Calculated properties

Q: What does PET-OMAD-S (machine-learned potential) give for tetragonal pentatantalum trisilicide (+0.8% (001) biaxial strain)?
A: The volume is 15.8 Å³ per atom.
When unstrained Ta5Si3 (I4/mcm) is measured, the volume is 15.44 Å³/atom (diffraction).